First-principles data

formula	symmetry	case	expt.	method	remark	result
(0001)-oriented C40 chromium disilicide surface	-	6.4 Å film	-	DFT-PBE	doubtful	⟨dNN⟩ 2.421 Å; film thickness (nucleus to nucleus) 4.362 Å; shortest interatomic contact 2.347 Å
silicon	-	-	bulk modulus 97.9 GPa (diamond anvil XRD)	PET-OMat-S (machine-learned potential)	-	bulk elastic modulus 86 GPa
cesium cadmium bromide	P6₃/mmc	Al substituting for Cd, 1 in 6	undoped CsCdBr3 (P63/mmc): optical gap 4.1 eV (experimental value quoted from earlier work)	DFT (LDA)	-	computed largest energy gap near the Fermi level 2.725 eV; computed energy gap between occupied and unoccupied states 0.000 eV
boron nitride	P6̄m2	2D form, 2 layers	-	r²SCAN+rVV10	-	⟨dNN⟩ 1.443 Å; vertical height h between the lowest and highest atoms 3.291 Å; avg. interlayer spacing 3.290 Å
Ni3Cu3Al2	P-4m2	Au substituting for Ni (site 2 of 3), 1 in 12	-	DFT-PBEsol	-	electronic density of states near the Fermi level (within about 0.4 eV) 0.381 states/eV per atom
SnGe₂Si₃N₈	Pm	neutral Si vacancy (site 1 of 3), 28-atom cell, from the pure elements	-	MACE-MPA-0 (machine-learned potential)	-	formation energy 7.04 eV
strontium dialuminate	C2/c	neutral Sr interstitial, 24-atom cell, from the pure elements	-	DFT-PBEsol	-	formation energy 2.03 eV
silica	-	(0001)-oriented slab, about 13 Å thick, with Se for the outermost O	-	DFT (LDA)	-	computed Eg 2.32 eV